compound, symmetry, case, method, remark, result, experiment
In3PAs2, P3m1, -, LDA, -, cell volume per atom 27 Å³ per atom, -
Pb2SSe, P4/mmm, -, AM05, -, ΔHf -0.6 eV atom⁻¹, -
monoclinic CoGe, C2/m, +0.8% biaxial strain in the (001) plane, PET-MAD-S 1.6 (machine-learned potential), -, cell volume per atom 13 Å³ per atom, -
LuYO3, P-3m1, -0.5% (0001) biaxial strain, PET-MAD-S 1.6 (machine-learned potential), -, cell volume per atom 13 Å³ per atom, -
sodium metasilicate (Na2SiO3), Cmc2_1, +1.2% (010) biaxial strain, PBEsol+D3, -, strain energy per atom 1.226 meV per atom; average of the two in-plane principal stresses (tension taken as positive) 1.262 GPa, -
HfBaO2, R3m, -, GGA-PBE, doubtful, DOS within ~0.2 eV of EF 0.235 states/eV per atom, -
SnMoS4, P2/m, -, r2SCAN+rVV10, -, ΔHf -0.6 eV atom⁻¹, -
PbZnSeTe, R3m, -, MACE-MPA-0 (machine-learned potential), without LO-TO splitting, ω_max(Γ) 167 cm⁻¹, -
AgCsO, I4/mmm, initial space group I4/m, LDA, -, ΔHf -0.9 eV atom⁻¹, -
SnPt, Pm-3m, -, SevenNet-l3i5 (machine-learned potential), -, compression modulus 116 GPa, -
2H-aluminum nitride, -, "(0001)-plane biaxial strain: +1.5%, cell clamped out of plane", GGA-PBEsol, -, static dielectric constant 9, unstrained AlN (P63mc): static permittivity = 8.9
AlGa2ScO6, R3, -, LDA, -, calculated smallest direct gap 3.668 eV, -
Nb2CN, P4/nmm, -2.4% uniaxial strain parallel to [001], LDA, -, DOS within ~0.2 eV of EF 0.420 states/eV per atom, -
NiMgO2, R-3m, -, r²SCAN, -, max. atomic spin moment ms 1.618 μB, -
TlFe3Se3, P6_3/m, at the lattice parameters of Fe3TlTe3, PW91, -, magnetic moment 0.9 μB per atom, -
Ga3PAs2, P3m1, +1% biaxial strain in the (0001) plane, GGA-PBE, -, strain energy per atom 2.159 meV per atom; average of the two in-plane principal stresses (tension taken as positive) 1.495 GPa, -
WAl4, Cm, -, r²SCAN, -, DOS within ~0.4 eV of EF 0.258 states/eV per atom, -
Bi3ZnMn2Sr2, I4mm, -, SevenNet-0 (machine-learned potential), -, C44 12.60 GPa, -
Sr2NaSiI, P4mm, "[100], [001] shear strain component = +6.75%", HSE, -, calculated VBM–CBM gap 0.3 eV, -
GaMn, P2_13, -, GGA-PBEsol, -, density 7.954 g/cm3; mean nearest-neighbour distance 2.448 Å; cell parameter a 4.704 Å; average Ga-site bond length (13 nearest neighbors) 2.700 Å, -
MoW2O9, Cmmm, "[001], [100] shear strain component = +1.12%", GGA-PBEsol, -, calculated smallest direct gap 0.964 eV, -
ErGa3, Pm-3m, at 5 GPa, GGA-PBEsol, -, cell parameter a 4.079 Å; density 9.210 g/cm3; mean nearest-neighbour distance 2.884 Å; smallest first-neighbour distance of gallium 2.884 Å; maximum first-shell Ga–neighbour separation r_max 2.884 Å; volume change -5.985 %, ErGa3 (Pm-3m) at ambient pressure: a = 4.211 Å (diffraction)
molybdenum monoarsenide (MoAs), P6_3/mmc, at the lattice parameters of CrAs, GGA-PBEsol, -, DOS within ~0.2 eV of EF 1.142 states/eV per atom; ⟨vF⟩ 3.212 10⁵ m/s, -
AgRh, Cmmm, -, GGA-PBEsol, -, DOS within ~0.2 eV of EF 1.326 states/eV per atom; ⟨vF⟩ 3.459 10⁵ m/s, -